Within PBEsol, for the best-conducting or the mean polarisation, V₆SiC₃ (P2₁/m) (wavelength: 633, thickness: 10) (remark: above a zero of ε1 at 1.03 eV that is too damped to count) is found to have a lowest plasmon energy for the most conductive or the average polarisation of 22.20 eV. Ho₅GaS₄ (I4/m) was studied in DFT (r2SCAN), where its density equals 7.90 g/cm³, its E_compound − E_competing phases equals -4 meV per atom and its DOS at the Fermi level equals 0.27 per eV per atom. ordered Hg₀.₅Cd₀.₅Te (P-4m2) was studied in r2SCAN+rVV10, where its BTE-calculated LTC along the a axis at 300 K using r2SCAN equals 0.92 W m-1 K-1, its κ_lat,b (300 K, BTE, r2SCAN) equals 0.92 W m-1 K-1, its lattice thermal conductivity along the c axis at 300 K (BTE, r2SCAN) equals 0.79 W m-1 K-1, its cutoff MFP giving half of the total lattice thermal conductivity at 300 K by the BTE with the r2SCAN meta-GGA equals 10.1 nm, its isotopically pure average lattice thermal conductivity at 300 K (r2SCAN, BTE) equals 0.88 W m-1 K-1 and its relative weight of four-phonon processes in the scattering of heat-conducting phonons at 300 K (r2SCAN Boltzmann transport) equals 44.0 %. KCu(CO₃)F (Pmc2₁) was studied in DFT (r2SCAN), where its formation energy equals -1.71 eV/atom. Ba₂CuOsO₆ (I4/mmm) was studied in DFT (r2SCAN), where its density equals 7.78 g/cm³, its E_compound − E_competing phases equals 16 meV per atom, its atomization energy per atom equals 5.26 eV/atom and its DOS at the Fermi level equals 0.60 per eV per atom. NiAsO₃ (P-31m) was studied in r2SCAN+U, where its bulk modulus equals 103 GPa. the Sc₄OsPt₃(118) surface (P4/mmm) was studied in DFT (r2SCAN), where its work function equals 3.52 eV. Within r2SCAN+rVV10, ordered Mg₀.₅Hg₀.₅SiP₂ (I-4) is found to have an average volume per atom of 20.8 A^3/atom. Within r2SCAN+U, the (010) surface of Sr2FeAl3O8 (P21) is found to have a surface formation energy of 1.42 J/m². platinum was studied in DFT (r2SCAN), where its R(58.4 nm) from TDDFT equals 26.6 %, its R(30.4 nm) from TDDFT equals 3.74 %, its attenuation length at a wavelength of 58.4 nm from time-dependent DFT equals 3.6 nm and its attenuation length at a wavelength of 30.4 nm from time-dependent DFT equals 8.5 nm. CoOs₃ (Pmmm) was studied in r2SCAN+DMFT at 600 K with a fixed double counting, where its change in resistivity ρ on lowering the assumed scattering rate from Γ to Γ/10 equals 77 %. Within PBE0, zirconium oxide (Pca2₁) is found to have an average volume per atom of 11.3 A^3/atom. In experiments on ZrO2 (Pca21), the volume is 11.28 Å³/atom (diffraction).